compound & symmetry & system & measured & theory & remark & result \\
\hline
RhAg4 & I4/m & -2.4% uniaxial strain along [001] & - & r2SCAN meta-GGA & - & lattice parameter a 6.429 Å; lattice constant c 3.972 Å; calculated density 10.81 g cm⁻³; average nearest-neighbor distance 2.824 Å; minimum distance from Rh to its nearest neighbors 2.833 Å; longest Rh bond length in the first coordination shell 2.874 Å \\
rhombohedral AlC$_{2}$LiO$_{6}$ & R$\bar{3}$, No. 148 & - & - & PET-OMat-S (machine-learned potential) & - & incompressibility 76 GPa \\
hexagonal Be (beryllium) & P6$_{3}$/mmc, No. 194 & sheared by +1.8% between the [0001] and [11$\bar{2}$0] axes & - & revTPSS & - & D(E) averaged from about 0.2 eV below to about 0.2 eV above E$_{F}$ 0.069 states/eV per atom; directionally averaged bare plasma frequency 5.783 eV; directionally averaged resistivity–mean free path product 18.85 10⁻¹⁶ Ω m²; E$_{strain}$ 1.385 meV atom⁻¹; τ 3.131 GPa \\
Sc2InN3 & P-3m1 & at 8 GPa & - & PET-MAD-S 1.6+D3(BJ) (machine-learned potential) & - & mean atomic volume 11 Å³ per atom \\
CsO4Br & I41/amd & - & volume = 20.42 Å³/atom (diffraction) & HSE06 hybrid DFT & - & mean atomic volume 21 Å³ per atom \\
orthorhombic La$_{2}$Mg & Cmcm, No. 63 & biaxially strained by -1% in the (001) plane & - & r2SCAN meta-GGA & without LO-TO splitting & highest-frequency Γ mode without LO–TO splitting 200 cm-1 \\
cubic CaLuZn$_{4}$ & F$\bar{4}$3m, No. 216 & - & - & r2SCAN meta-GGA & - & mean atomic volume 19 Å³ per atom \\
In3Ga5P2As6 & R3m & +3.6% shear strain between [1-100] and [0001] & - & r²SCAN+D4 & - & E$_{strain}$ 3.246 meV atom⁻¹; τ 1.194 GPa \\
CuBS2 & I-42d & - & optical gap = 3.61 eV (at an unstated temperature, by diffuse reflectance, on a powder) & HSE03 & - & calculated E$_{g}$ 2.6 eV \\
GaVO4 & C2/m & on the lattice of AlVO4 & - & r2SCAN meta-GGA & - & calculated E$_{g}$ 2.5 eV \\
monoclinic Mg$_{3}$O$_{4}$Zn & C2/m, No. 12 & - & - & r2SCAN meta-GGA & - & lattice parameter a 9.894 Å; b 2.987 Å; lattice constant c 5.168 Å; calculated density 4.468 g cm⁻³; average nearest-neighbor distance 2.103 Å; cell angle beta (conventional cell) 100.1 degrees \\
cubic CsKRbSb & F$\bar{4}$3m, No. 216 & - & - & HSE06 hybrid DFT & - & calculated direct band gap 1.531 eV \\